Crystal  Space group  Method  Remark  ΔEf [eV/atom]  lab value
Ni3CuAl6  P3m1, trigonal  DFT-PBEsol  -  -0.53  -
LiGaSnSe4  Aem2  DFT-PBEsol  -  -0.58  -
CsLiOsO4  I-4, tetragonal  DFT (LDA)  doubtful: it includes the strain energy of another functional's geometry  -1.57  -
Co2Ga3  P-3m1, trigonal  vdW-DF-cx  doubtful: it includes the strain energy of another functional's geometry  -0.24  -
Fe3Al  Fm-3m  vdW-DF-cx  doubtful: it includes the strain energy of another functional's geometry  -0.19  formation enthalpy = -78 kJ/mol, or -0.202 eV/atom (assessed experimental data)
NaBi2S3F  P21/m, monoclinic  DFT-PBEsol  -  -0.95  -
Mg6TiO8  Fm-3m, cubic  WC  doubtful: it includes the strain energy of another functional's geometry  -2.92  -
W2Co3PtNi2  Pmm2, orthorhombic  DFT (LDA)  doubtful: it includes the strain energy of another functional's geometry  -0.08  -